Al$_5$N$_4$As in I$\bar{4}$m2 by DFT-LDA -> formation energy per atom -1.30 eV/atom
AuI in Cmme by r2SCAN+D3(BJ) (remark: without LO-TO splitting) -> top zone-centre optical mode 199 cm⁻¹
SnBe$_2$SiAs$_4$ in I$\bar{4}$ by DD-PBE0 -> computed energy band gap 1.16 eV
Zn2GeSiN4 in I-42m, -3% uniaxial strain along [001] by PET-OMat-S (machine-learned potential) -> E$_{strained}$ − E$_{unstrained}$ 5.842 meV atom⁻¹, uniaxial normal stress (compression negative) -5.531 GPa
HfSc$_2$N$_3$ in Immm by HSE12s -> electronic density of states near the Fermi level (within about 0.2 eV) 0.154 states/eV per atom
elemental sulfur (S) in Cmcm by HSE06+D3 -> lowest optical-branch frequency at the BZ center (negative for an imaginary mode) -79.60 cm⁻¹
As$_2$SSe$_2$ in R$\bar{3}$m by HSE06+D3 -> computed minimum direct band gap 0.961 eV
SnNi$_2$Ba$_2$SbGe$_4$ in Amm2 by HSE03+SOC -> computed energy band gap 0.00 eV
Al$_2$In$_2$AsSb$_3$ in Pmm2 by PET-OMAD-S (machine-learned potential) -> cell volume per atom 30.0 Å3/atom
GaCuMg$_4$ in I422, +1.5% biaxial strain in the (100) plane by GGA-PBEsol (remark: without LO-TO splitting) -> top zone-centre optical mode 269 cm⁻¹
Ir$_3$Cr in Pm$\bar{3}$m, +1.5% biaxial strain in the (110) plane, other dimensions held by LDA (VWN) -> magnetization M 0.30 Bohr magnetons per atom
Sn$_3$HfO$_8$ in C222 by r2SCAN+D3(BJ)-ATM -> cell volume per atom 13.7 Å3/atom
ZnTe in P6422, -2.4% biaxial strain in the (11-20) plane by bond-order (force field) (remark: doubtful: it relaxed to a cell whose proportions differ from the given one's by over 8%; without LO-TO splitting) -> top zone-centre optical mode 261 cm⁻¹; vs measured: unstrained ZnTe (F-43m): highest zone-centre phonon 176.8 cm⁻¹ (inelastic neutron scattering at room temperature)
Ag$_3$BaSi in I4mm by GGA-PBEsol -> theoretical density 7.293 g cm⁻³, avg. NN distance r$_{NN}$ 2.696 Å, lattice parameter a 4.697 Å, lattice parameter c 10.09 Å, avg. NN distance at the Si site (5 neighbors) 2.528 Å
MnCd3Se4 in P-42m by HISS -> cell volume per atom 27.9 Å3/atom
In$_2$AsP in P4/mmm by GGA-PBEsol -> cell volume per atom 21.5 Å3/atom